Computed values

Formula, Space group, Case, measured, Method, Remark, Result
In2Te2S, "Imm2, orthorhombic", -, -, r2SCAN+rVV10, -, bulk modulus 25 GPa
Bi3CoNb12O36, "P1, triclinic", -, -, r²SCAN, the magnetic order is undecided, largest atomic moment 2.77 μB; magnetisation 0.07 T; lead of parallel spins over the best other order 0.0 meV per magnetic atom
ZrPdSi, "Pnma, orthorhombic", "V_Pd^×, palladium-rich environment", -, r²SCAN, -, formation energy 2.81 eV
(010)-oriented Zr3GaO surface, "Cmcm, orthorhombic", -, -, r²SCAN, -, surface energy 1.62 J/m²
LiAlMo2O8, P-1, -, density 3.9 g/cm³ (single crystal), r2SCAN+rVV10, -, density 4.01 g/cm³; energy above competing phases -13 meV/atom; cohesive energy 5.78 eV/atom
Li4CaP2, R-3m, -, -, r²SCAN, -, electronic permittivity by r2SCAN 6.79
CaNi7Ge12O32, "Cm, monoclinic", -, -, r2SCAN+U, the magnetic order is undecided, net magnetic moment 0.04 μB per atom
(101)-oriented Co14Pt surface, "P42/mnm, tetragonal", -, -, r²SCAN, -, work function 4.40 eV
KSr2BiF8, "I4/mmm, tetragonal", -, -, r²SCAN, -, formation energy -3.52 eV per atom
Nd2Si2O7, "P21/c, monoclinic", -, Nd2Si2O7 (P212121): volume 13.84 Å³/atom (diffraction), r²SCAN, -, volume 12.4 Å³ per atom
La17Bi6InO36, P1, -, -, r2SCANh, with spin-orbit coupling, energy above competing phases 86 meV/atom
Ca2SnO4, "Pbam, orthorhombic", -, "bulk modulus 125 GPa (orthorhombic Pb2PtO4-type, 300 K, high-pressure synchrotron powder XRD)", r²SCAN, -, bulk modulus 132 GPa
LaPtGe, "I41md, tetragonal", -, "bulk modulus 144 GPa (tetragonal, non-centrosymmetric ordered alpha-ThSi2 type, 300 K, high-pressure synchrotron powder XRD)", GGA-PBEsol, -, bulk modulus 111 GPa
BiCl3, Pnma, no spin, BiCl3 (Pna21): volume 27.58 Å³/atom (diffraction), r²SCAN, -, volume 27.8 Å³ per atom
KLuMgSe3, "Cmcm, orthorhombic", -, -, HSE, -, calculated least direct gap 3.44 eV; calculated band gap with spin-orbit coupling 3.26 eV
Ba2Sr2As2O, "I4/mmm, tetragonal", -, -, r2SCAN+rVV10, -, bulk modulus 49 GPa